Simulation summary

crystal & space group & case & theory & remark & result & experiment \\
\hline
tetragonal Fr2KBiH2F4 & I4/mmm & - & r2SCAN+D4 & - & volume 22.2 Å³/atom & - \\
monoclinic ordered K0.5Rb0.5TlO & Cm & - & MACE-MPA-0 (machine-learned potential) & - & lowest optical phonon at the zone centre (negative if imaginary) 40.70 cm⁻¹ & - \\
rhombohedral Ga5PN3Sb & R3m & - & PET-OMAD-S (machine-learned potential) & - & formation energy -0.21 eV/atom & - \\
Na4AuI2Cl & P2/m & - & r2SCAN meta-GGA & - & calculated band gap 2.75 eV & - \\
BaSr2Ca3Mg6 & C2/m & - & DFT (PBEsol) & - & volume 33.3 Å³/atom & - \\
rhombohedral CuGaC4PN3 & R3m & - & r2SCAN meta-GGA & doubtful & hole mass (harmonic mean over directions) 3.216 m_e & - \\
monoclinic Rb2TiCl2Br4 & C2/m & - & PET-MAD-S 1.6+D3(BJ) (machine-learned potential) & - & volume 29.7 Å³/atom & - \\
6H-SiC & P63mc & - & DFT (PBEsol) & without LO-TO splitting & highest zone-center phonon 931 cm-1 & SiC (3-layer polytype, F-43m): highest zone-centre phonon = 795 cm⁻¹ (Raman) \\
KCo2P2 & I4/mmm & - & r2SCAN meta-GGA & - & density 4.153 g/cm³; mean distance to the nearest neighbour 2.408 Å; lattice constant a 3.636 Å; lattice constant c 13.24 Å; mean distance from the K site to its 16 nearest neighbours 3.517 Å & - \\
monoclinic Ag2VPO6 & C2/m & (010)-plane biaxial strain: +2%, cell clamped out of plane & HSE06 hybrid DFT & - & calculated band gap 3.37 eV & - \\
monoclinic CoAl7 & P2/m & - & optB88-vdW & - & volume 15.2 Å³/atom & - \\
Ta2Os & P-3m1 & - & HSE06 hybrid DFT & - & formation energy -0.44 eV/atom & - \\
Ta3In & P4/mmm & - & PET-OMat-S (machine-learned potential) & - & bulk modulus 150 GPa & - \\
W2Pt & I4/mcm & - & r2SCAN meta-GGA & without LO-TO splitting & highest zone-center phonon 279 cm-1 & - \\
monoclinic PNO & Cc & under biaxial strain of +1% in the (001) plane & vdW-DF3-opt2 & - & energy relative to the unstrained cell 0.466 meV/atom; mean in-plane stress, positive in tension 0.714 GPa & - \\
trigonal BaWF6 & P312 & - & r2SCAN meta-GGA & - & density 4.686 g/cm³; mean distance to the nearest neighbour 2.047 Å; lattice constant a 5.654 Å; lattice constant c 5.571 Å; mean distance from the Ba site to its 6 nearest neighbours 2.603 Å & - \\
hexagonal V4SnC2Se & P-6m2 & - & r2SCAN meta-GGA & - & density of states within about 0.2 eV of the Fermi level 0.681 states/eV per atom & - \\
tetragonal ordered Sn0.75Ge0.25O2 & P-4m2 & 2.5 GPa & r2SCAN+SOC & - & volume 12.6 Å³/atom & - \\
monoclinic Ag3AlGa2O6 & C2/m & +2% [001] uniaxial strain, lateral dimensions fixed & r2SCAN meta-GGA & without LO-TO splitting & highest zone-center phonon 653 cm-1 & - \\
trigonal YInN2 & P3m1 & - & PET-OMat-S (machine-learned potential) & - & formation energy -0.77 eV/atom & - \\
tetragonal BaCu2Si2N & I4/mmm & - & WC & - & formation energy -0.52 eV/atom & - \\
tetragonal ordered Hf0.75Ti0.25GaSb & I4mm & - & r2SCAN meta-GGA & - & formation energy -0.36 eV/atom & - \\
trigonal Sn6S5Se & P-3m1 & - & TASK & - & calculated band gap 0.00 eV & - \\
tetragonal Ag2HgGeTe4 & I-42m & - & DFT (PBEsol) & - & formation energy -0.06 eV/atom & - \\
tetragonal VTa2B2 & P4/mbm & constrained to the VMo2B2 lattice & DFT (PBEsol) & - & resistivity at 300 K 6.6 μΩ cm & - \\
rhombohedral NiSnF6 & R-3 & - & HSE06 hybrid DFT & - & magnetic moment 0.25 μB/atom & - \\
monoclinic ordered Mg0.5Cd0.25Zn0.25Se0.75S0.25 & Cm & - & vdW-DF3-opt1 & - & energy of mixing from Mg2CdZnSe4 and Mg2CdZnS4 in the Cm structure -7.849 meV/atom & - \\
tetragonal SrSiN2 & I-42d & - & DFT-LDA & - & calculated band gap 3.25 eV & SrSiN2 (P21/c): optical gap = 4.2 eV (roughly, at an unstated temperature) \\
tetragonal Ti2PdCu & P4/mmm & - & r2SCAN meta-GGA & - & volume 14.9 Å³/atom & - \\
β-BaZn2As2 & - & - & rSCAN & - & calculated band gap 0.00 eV & band gap = 0.23 eV (tetragonal ThCr2Si2-type (beta), ceramic, four-probe dc conductivity) \\
tetragonal Ga4GeSb2Te & I-42m & - & TASK & - & hole mass (harmonic mean over directions) 0.113 m_e & - \\
CdSnO3 & P21/m & -1.5% uniaxial strain along [010] & HSE12 & - & calculated band gap 2.91 eV & unstrained CdSnO3 (Pnma): band gap = 3.0 eV (powder) \\